Q: What does DFT (LDA) give for K2Al2Se3S (space group #6)?
A: The theoretical smallest direct gap is 2.588 eV.

Task: estimate the TPSSh result for SrBi2TiO6 (space group #146) (under 3 GPa).
Answer: theoretical smallest direct gap 3.817 eV

Task: estimate the TASK result for high-pressure clinoenstatite (MgSiO3) (space group #15).
Answer: theoretical smallest direct gap 7.367 eV
In the lab, MgSiO3 (enstatite, Pbca) shows a band gap of 8.8 eV (300 K, normal-incidence specular reflectance).

Q: What does rev-vdW-DF2 give for stannite Ag2ZnSiSe4 (space group #121) ((001) in-plane biaxial strain of -0.5%)?
A: The theoretical smallest direct gap is 0.384 eV.

Task: estimate the hybrid DFT (HSE06) result for RbKN6 (space group #97).
Answer: theoretical smallest direct gap 5.505 eV

Q: What does PBEsol+D3(BJ) give for CuC2N3 (space group #63)?
A: The theoretical smallest direct gap is 2.628 eV.

Q: What does DFT (r2SCAN) give for SrIn2O4 (space group #40)?
A: The theoretical smallest direct gap is 1.786 eV.
In experiments on SrIn2O4 (tunnel structure, Pnma), the band gap is 3.6 eV.

Q: What does DFT (r2SCAN) give for SiO2 (space group C2/m)?
A: The theoretical smallest direct gap is 6.896 eV.
As measured, SiO2 (P42/mnm) has an optical gap of 8.75 eV (single crystal, 290 K, optical absorption threshold).